## In4NPAs2 (P-4m2)
WC results
energy of formation: -0.07 eV per atom

## Ga2Al5As4Bi3 (R3m), on the lattice of Ga2Al5P4Bi3
PET-OMAD-S (machine-learned potential) results
shear modulus (Hill average): 23.76 GPa
Young's modulus (Hill average): 64.09 GPa
elastic constant C11: 104.7 GPa
elastic constant C12: 54.68 GPa
elastic constant C13: 48.23 GPa
elastic constant C33: 125.5 GPa

## AlNi₆Ti (Pmm2, orthorhombic)
MGGAC results
density of states within about 0.2 eV of the Fermi level: 0.731 states/eV per atom

## Cu3Au-type Pt₃Ti, -0.5% [001] uniaxial strain
MEAM (force field) results
energy relative to the unstrained cell: 0.192 meV/atom
uniaxial stress, positive in tension: -0.796 GPa

## Ba₂CdO₃ (Pnma, orthorhombic)
DFT-r2SCAN results
density: 6.629 g/cm³
mean distance to the nearest neighbour: 2.417 Å
lattice constant a: 8.141 Å
lattice constant b: 3.738 Å
lattice constant c: 14.32 Å
mean distance from the O site to its first shell of neighbours: 2.276 Å

## Cd₄PbS₃Se₂ (Imm2, orthorhombic)
PET-MAD-S 1.6 (machine-learned potential) results
volume: 28.5 Å³ per atom

## CaO₁₀Pb₄Sr (P1, triclinic)
DFT-r2SCAN results
density: 7.624 g/cm³
mean distance to the nearest neighbour: 2.158 Å
lattice constant a: 5.704 Å
lattice constant b: 6.459 Å
lattice constant c: 7.766 Å
mean distance from the Pb site to its first shell of neighbours: 2.159 Å

## cubic perovskite BaNbO3 (Pm-3m)
DFT-PBEsol results
density of states within about 0.2 eV of the Fermi level: 0.243 states/eV per atom

## C5F2BrI2N (P21/c)
HSE06+D3(BJ) results
remark: without LO-TO splitting
top optical phonon: 1616 cm⁻¹

## MgGeO3 (P4mm)
SevenNet-l3i5+D3(BJ) (machine-learned potential) results
lowest optical phonon at the zone centre (negative if imaginary): 55.21 cm⁻¹

## Co₅NiRu₄ (P6̄m2, hexagonal)
DFT-PBEsol results
energy of formation: 0.12 eV per atom

## AuCsMnTe₂ (Cmme, orthorhombic), ↑↑ spin arrangement
DFT-r2SCAN results
volume: 35.7 Å³ per atom

## Pt₂Se₇TeV₂ (P3m1, trigonal), treated as non-magnetic
DFT (LDA) results
remark: doubtful: it includes the strain energy of another functional's geometry
energy relative to the ferromagnetic start: 35.57 meV per V atom

## Xe (P63/mmc), at 2 GPa
GLLB-SC results
hole mass (harmonic mean over directions): 1.201 m_e

## AgEuFS (P4/nmm, tetragonal)
DFT-PBEsol results
volume: 17.4 Å³ per atom

## Bi₄CaO₈Sr (Cm, monoclinic)
MACE-MPA-0+D3(BJ) (machine-learned potential) results
bulk modulus: 33 GPa

## Al₂La₃O₉Ti (P3̄m1, trigonal)
MACE-MPA-0 (machine-learned potential) results
shear modulus (Hill average): 104.7 GPa
Young's modulus (Hill average): 266.6 GPa
elastic constant C11: 344.5 GPa
elastic constant C12: 125.6 GPa
elastic constant C13: 118.7 GPa
elastic constant C33: 349.3 GPa

## Mo₃S₇SeTa (Cm, monoclinic)
r2SCAN+SOC results
remark: doubtful: it includes the strain energy of another functional's geometry
energy of formation: -1.01 eV per atom

## As₂La₈S₃Sb₂Se (C2/m, monoclinic)
HISS results
density of states within about 0.4 eV of the Fermi level: 0.324 states/eV per atom

## Ba₂NdO₆Ru (Fm3̄m, cubic)
DFT-r2SCAN results
remark: doubtful: the cell isn't fully relaxed
net moment: 0.57 μB per atom

## HfVSi (P4/nmm)
DFT-r2SCAN results
bulk modulus: 174 GPa

## Cl₂CsHgNO₃ (P6₃/mmc, hexagonal)
DFT-PBEsol results
computed smallest direct gap: 2.912 eV
experiment: band gap = 3.1 eV

## AsFeNi (P6̄2m, hexagonal)
DFT (LDA) results
net moment: 0.44 μB per atom

## Mo₂STe₇V₂ (P3m1, trigonal)
DFT (LDA) results
net moment: 0.13 μB per atom